Computed values

Within HSE06, Sc6SiSe5 [C2/m] is found to have a calculated band gap of 0.00 eV.
A (1 1 0) slab of Ti2CrCo [P4/mmm] (4.2 Å slab) was studied in r2SCAN, where its calculated band gap equals 0.00 eV.
Within r2SCAN, Nb2VMo [Fm-3m] is found to have a calculated band gap of 0.00 eV.
Within HSE06, Pt3Te2Se [R32] is found to have a calculated band gap of 0.00 eV.
As measured, SnSSe (alloy, P-3m1) has a band gap of 1.59 eV (nanostructure, diffuse reflectance). Within PBE0@PBE, a 2D sheet of SnSSe [P63mc] (N = 2 layers) is found to have a calculated band gap of 2.11 eV.
Within HSE06, Sc4SiSe3 [I4/mmm] is found to have a calculated band gap of 0.00 eV.
Within HSE06, a (0 1 0) slab of PtNiGe2 [P21/m] (3.6 Å slab) is found to have a calculated band gap of 0.00 eV.
Within SCAN+rVV10, a (0001) slab of Ba4Au3 [R-3m] (9.1 Å slab) is found to have a calculated band gap of 0.00 eV.